## SrLa2SnO6 in P21/c
SevenNet-0 (machine-learned potential) results
V/N: 16.1 Å3/atom

## tetragonal Ca2LaTaO6 in I4/m, no. 87
MACE-MPA-0 (machine-learned potential) results
V/N: 14.8 Å3/atom

## orthorhombic Pb3HfTi2O9 in Cmmm, no. 65
DFT-PBEsol results
V/N: 12.7 Å3/atom

## beta-lead(IV) oxide in P42/mnm, no. 136, uniaxially strained by -3% along [001]
DFT-PBE results
V/N: 14.8 Å3/atom
measured: unstrained PbO2 (P42/mnm): volume = 13.88 Å³/atom (diffraction)

## cubic spinel cadmium indate
DFT-PBE results
V/N: 14.5 Å3/atom
measured: volume = 13.75 Å³/atom (diffraction)

## Pd3Ni5Si8 in Cm
DFT (LDA) results
V/N: 12.6 Å3/atom

## monoclinic Au4InSb in C2, no. 5
DFT-PBEsol results
V/N: 20.5 Å3/atom

## Pb2HfTiO6 in P4/mmm
MACE-MPA-0 (machine-learned potential) results
V/N: 13.5 Å3/atom